Simulation summary

| formula | symmetry | method | remark | cell volume per atom [A^3/atom] | measured |
|---|---|---|---|---|---|
| Ti3Te4 | C2/m | DFT-r2SCAN | - | 24.3 | - |
| ordered Sr1.75Ca0.25RuGa | R3m | DFT-HSE06 | - | 32.5 | - |
| ordered FeIn0.25Al0.75 | Pmmm | DFT-PBEsol | - | 12.4 | - |
| TaCs2Br4I2 | I4/mmm | DFT-PBEsol | doubtful: two programs disagree under PBEsol | 36.2 | - |
| Sn4SbAs2 | I-42m | DFT-PBEsol | - | 29.5 | - |
| RhLaBN | P4/nmm | PET-OMAD-S (machine-learned potential) | - | 13.8 | - |
| CdAs2 (cadmium diarsenide) | P41212 | DFT-r2SCAN | - | 27.4 | - |
| ordered W0.6Mo0.4S1.4Se0.6 | Cm | r2SCAN+D3(BJ) | - | 18.7 | - |
| ZnCa5O6 | C2/m | SevenNet-0 (machine-learned potential) | - | 13.5 | - |
| AlInSrS4 | P4/nbm | vdW-DF | - | 27.2 | - |
| Sn4ZnAlIn4Mg2 | I222 | r2SCAN+rVV10 | - | 24.4 | - |
| W3B2 | P4/mbm | DFT-PBEsol | - | 11.4 | - |
| CuPd2CaSrGe3 | P1 | DFT-PBEsol | - | 19.6 | - |
| Li2HfCl6 (lithium hafnium chloride) | R-3 | rVV10 | - | 22.3 | - |
| calcium carbonate-IIIb | P-1 | MACE-MPA-0 (machine-learned potential) | - | 12.6 | CaCO3 (R-3c): volume = 12.25 Å³/atom (diffraction) |
| ordered W0.25Mo0.75 | Fm-3m | DFT-PBEsol | - | 15.4 | - |